Calculated properties

half-Heusler LiZnSb; rVV10; computed lowest direct bandgap 0.352 eV
KHg2InSe4 [#23]; PBEsol; static k value 11.0
BaCuGa [#129], keeping the BaPdGa lattice; optB88-vdW; density of states within about 0.2 eV of the Fermi energy 0.926 states/eV per atom
CsKPdGe2 [#187], +1% isotropic strain within the (10-10) plane; HSE06; c 7.003 angstrom; density 3.191 g/cm3; mean nearest-neighbour (NN) spacing 2.784 angstrom; smallest first-neighbour distance of cesium 3.469 angstrom; longest Cs–neighbour distance in the first coordination sphere 3.487 angstrom; out-of-plane strain ε⊥ for the (10-10) orientation -0.672 %
ScIn2N3 [#156]; PBEsol (remark: doubtful); mean electronic dielectric constant ε∞ 8.237; zero-frequency electronic refractive index (directional average) 2.870
CsKH2Br4 [#97]; HSE06; lowest zone-center optical phonon frequency (negative if imaginary) 18.56 1/cm
Ni2Sn [#227]; PBEsol; lowest zone-center optical phonon frequency (negative if imaginary) -79.55 1/cm
Zr4RhGe [I422]; PBEsol; elastic tensor component C33 166.9 GPa; elastic tensor component C44 46.82 GPa; unscreened plasma energy averaged over polarisation directions 2.580 eV; c-axis Drude plasma frequency 3.701 eV; mean ρ0 × λ over crystal directions 20.42 10⁻¹⁶ Ω m²; ρ0λ within the basal plane 34.17 10⁻¹⁶ Ω m²
ZrIrRhIn [I-4m2]; r2SCAN; computed band-gap energy 0.00 eV
Sr2Sb2O2S3 [C2/m]; LDA (remark: doubtful); mean electronic dielectric constant ε∞ 9.002; zero-frequency electronic refractive index (directional average) 3.000
ZnTl2SnP4 [#121]; HSE06; ω_max(Γ) of the simulation cell 338.1 1/cm
rock-salt ZrN [Fm-3m], -1.5% biaxial strain in the (111) plane; PBEsol; phonon-limited in-plane resistivity ρab at room temperature 10.66 uOhm cm; c-axis ρe-ph at room temperature 10.97 uOhm cm; electron-phonon coupling strength λ 0.662; average distance an electron travels between collisions at room temperature 6.504 nm; vs experiment: unstrained ZrN (Fm-3m): electron–phonon coupling constant 0.6266 (by McMillan's formula); unstrained ZrN (cubic, Fm-3m): resistivity 21.1 μΩ cm; unstrained ZrN (fcc, Fm-3m): resistivity 21 μΩ cm
α-Mg2C3, -1.2% isotropic strain within the (001) plane; LDA; lowest zone-center optical phonon frequency (negative if imaginary) 100.2 1/cm; mean electronic dielectric constant ε∞ 5.619; zero-frequency electronic refractive index (directional average) 2.370
RuPdNi2Ge2 [#99]; MACE-MPA-0 (machine-learned potential); lowest zone-center optical phonon frequency (negative if imaginary) 93.17 1/cm
Na2ScO6Cl [R-3]; LDA; heat of formation -1.40 eV per atom
RbCaSbCl6 [#149]; LDA (remark: doubtful: it relaxed to a cell whose proportions differ from the given one's by over 8%); computed band-gap energy 3.21 eV
BaPtInSn2 [#44], -1.6% isotropic strain within the (001) plane; HSE06; computed band-gap energy 0.00 eV
Hf4SiC2S [#187]; PET-OMat-S (machine-learned potential); lowest zone-center optical phonon frequency (negative if imaginary) 66.68 1/cm
Sr2TeI2 [P-3m1], +2% biaxial strain in the (0001) plane, other dimensions held; LDA; elastic strain energy 4.147 meV atom⁻¹; ⟨σ∥⟩ (tension positive) 0.931 GPa
Ag3Tl2BiO6 [#12]; HSE06 (remark: doubtful: the cell and its end members may not have kept one structure); AgTlO2–AgBiO2 mixing energy (R-3m endmembers as reference) -21.51 meV atom⁻¹
FeNbO4 [Pnc2], on the lattice of ScNbO4; HSE06 (remark: without LO-TO splitting); top zone-centre optical mode 815 1/cm; vs experiment: unstrained FeNbO4 (monoclinic, ordered wolframite type, P2/c): highest zone-centre phonon 818 cm⁻¹ (powder, Raman)
Al3P2As [#156], P = 3 GPa; LDA; computed lowest direct bandgap 2.369 eV
GaAl3N2Sb2 [#115]; HSE06; density of states within about 0.2 eV of the Fermi energy 0.183 states/eV per atom
SiSe2 [#20]; evGW0@r2SCAN; computed lowest direct bandgap 3.458 eV